Calculated properties

Formula	Symmetry	System	Method	Remark	Result	experiment
InGaP₂ (indium gallium phosphide)	Cm, #8	-	PBEsol	-	mh* (harmonic average over directions) 0.169 m₀	-
arsenous iodide	R3̄, #148	-	PBE+D3(BJ)	without LO-TO splitting	ω_max(Γ) 199 cm^-1	highest zone-centre phonon = 216 cm⁻¹ (solid-state vibrational spectra)
HoNi₄S₇ (holmium nickel sulfide)	Pmmn, #59	-	PBE	-	heat of formation -0.86 eV per atom	-
yttrium(III) oxide	Pbcn, #60	-	PBE	-	lowest zone-centre optic mode frequency (negative when imaginary) 93.80 cm^-1; ε∞ (isotropic average) 4.293; mean long-wavelength refractive index 2.072	Y2O3 (Ia-3): electronic permittivity = 3.64, refractive index = 1.915 (at 589 nm, 6-coordinate polymorph)
Fe3NiB4	Pm	-	PBEsol	-	⟨dNN⟩ (Ni site, 7-fold coordination) 2.123 Å	-
Sc2ZnSi	P4/mmm	at 6 GPa	PET-OMAD-S (machine-learned potential)	doubtful: it relaxed to a cell whose proportions differ from the given one's by over 8%	V/N 16.4 Å^3/atom	-
hcp Au	P63/mmc	-	PBE	without LO-TO splitting	ω_max(Γ) 129 cm^-1	-
GeTi₂O₆	C222, #21	-	PBE	-	V/N 19.4 Å^3/atom	-
β-FeB	Pnma	+2% biaxial strain in the (001) plane	PBE	-	V/N 8.2 Å^3/atom	unstrained FeB (Pnma): volume = 8.23 Å³/atom (300 K, diffraction)
AlIn₂P₂As	Imm2, #44	ε = -3% along [010], all other strain components zero	HSE06@PBE	-	computed E_gap 1.86 eV	-
Cd₂SSe	P3m1, #156	(112̄0) biaxial strain, ε∥ = +3%, ε⊥ = 0	PBEsol	-	mean NN distance 2.605 Å; shortest S–neighbor distance in the first coordination shell 2.583 Å; distance from sulfur to the furthest atom in its first coordination sphere 2.612 Å	-
Tl₂As₂HfS₆	P3̄, #147	-	PW91	-	V/N 26.5 Å^3/atom	-
WMoSe₄ (tungsten molybdenum selenide)	Pmmn, #59	ε = +1% along [010], all other strain components zero	PBE+D3(BJ)	-	mean NN distance 2.530 Å; shortest Mo–neighbor distance in the first coordination shell 2.529 Å; distance from molybdenum to the furthest atom in its first coordination sphere 2.533 Å	-
PdSeS	Pca2₁, #29	(001) in-plane biaxial strain of +1.6%	rev-vdW-DF2	doubtful	E(ε) − E(0) 1.163 meV per atom	-
HfW₃Se₆Te₂	P6̄m2, #187	-	optB88-vdW	-	electronic DOS in a window of about ±0.4 eV centered on the Fermi energy 0.189 states/eV per atom	-
copper(I) chromite	C2/m, #12	(001) in-plane biaxial strain of +1%	mBJ	-	maximum local spin moment 2.723 μ_B	unstrained CuCrO2 (R-3m): ordered moment = 2.8 μB (single crystal, for Cr, 5 K, neutron diffraction)
Mo₂STe₃	P3m1, #156	(0001) in-plane biaxial strain of +1%	GW (G0W0 from PBE)	-	computed E_gap 0.49 eV	-
Sn₃SiS₂Se₆	P3̄m1, #164	-	PET-OMAD-S+D3(BJ) (machine-learned potential)	-	Hill shear modulus 23.11 GPa; VRH-averaged elastic modulus E 59.31 GPa; elastic constant C11 116.9 GPa; elastic constant C12 39.75 GPa; elastic constant C13 28.98 GPa; elastic constant C33 41.29 GPa	-
CuGa2SiN4	P-6m2	+2.25% biaxial strain in the (0001) plane	PBEsol	-	(0001) out-of-plane strain -1.582 %	-
intermetallic LaNiGa₂	Cmmm, #65	(001) in-plane biaxial strain of +0.75%	PBE	-	computed E_gap 0.00 eV	-
Ni₇CoGe₄Si₄	Pm, #6	-	r²SCAN	-	electronic DOS in a window of about ±0.4 eV centered on the Fermi energy 0.285 states/eV per atom	-
CoPtGeSi	Pm, #6	-	PET-OMat-S (machine-learned potential)	-	Hill shear modulus 70.60 GPa; VRH-averaged elastic modulus E 185.1 GPa; isotropic Poisson ratio (VRH) 0.311; vL (polycrystal) 4.985 km s⁻¹; transverse acoustic velocity vT in polycrystalline form 2.610 km s⁻¹; θD from elastic constants 358.9 K	-
intermetallic Mo₁₂Pt₂AgAl	P2/m, #10	(010) biaxial strain, ε∥ = -3%, ε⊥ = 0	SCAN	-	electronic DOS in a window of about ±0.4 eV centered on the Fermi energy 0.699 states/eV per atom; E(ε) − E(0) 57.71 meV per atom; avg. in-plane stress (+ = tension) -22.73 GPa	-
ZnGe₂SiO₅	P3m1, #156	-	LDA	doubtful: it includes the strain energy of another functional's geometry	heat of formation -1.56 eV per atom	-